Simulation summary

Formula & Space group & Case & Theory & Result & experimental value \\
\hline
InNaS2 & No. 166 & neutral sulfur vacancy defect, S-rich regime & r2SCAN+rVV10 & formation energy E_f 3.30 eV & - \\
AgHf2N & No. 194 & (10-10) surface plane & r²SCAN & work function Φ 3.76 eV & - \\
BeCu7 & No. 123 & (1 1 0) surface plane & r²SCAN & specific surface energy 1.78 J/m^2 & - \\
foordite (Nb2SnO6) & - & - & HSEsol & calculated energy band gap 2.49 eV & optical gap = 2.3 eV (powder, diffuse reflectance) \\
Bi3Sb & No. 160 & - & r2SCAN+D4 & shear modulus 17 GPa; Young's modulus 45 GPa & - \\
Dy4AsTe3 & Cmmm & - & r2SCAN+rVV10 & formation energy -1.67 eV/atom & - \\
Be2ZnTe3 & No. 9 & - & r2SCAN, quasi-harmonic to first order & mean linear thermal expansion coefficient at room temperature from r2SCAN 8.8 ppm/K; average linear thermal expansion coefficient from 300 to 1000 K calculated with r2SCAN 10.0 ppm/K; r2SCAN-calculated mean Grüneisen constant at room temperature 0.97; constant-volume thermal pressure coefficient at room temperature from the r2SCAN functional 1.43 MPa/K & - \\
LiZr2N3 & Cmcm & - & r²SCAN & energy cost of the most favourable interchange of two atoms of different species 0.34 eV & - \\
In5CuS8 & No. 216 & - & HSE & calculated smallest valence-to-conduction band separation at the same k-point 1.24 eV & In5CuS8 (alloy, Fd-3m): smallest direct gap = 1.62 eV (300 K, photoresponse edge of a surface barrier) \\
Ru3Nb2Ta & No. 51 & (1 0 0) surface plane & r²SCAN & work function Φ 4.39 eV & - \\
Zr3Te & No. 82 & (1 0 1) surface plane & r²SCAN & specific surface energy 1.27 J/m^2 & - \\
RbBiSiS4 & P21/c & - & r²SCAN & calculated energy band gap 2.37 eV & - \\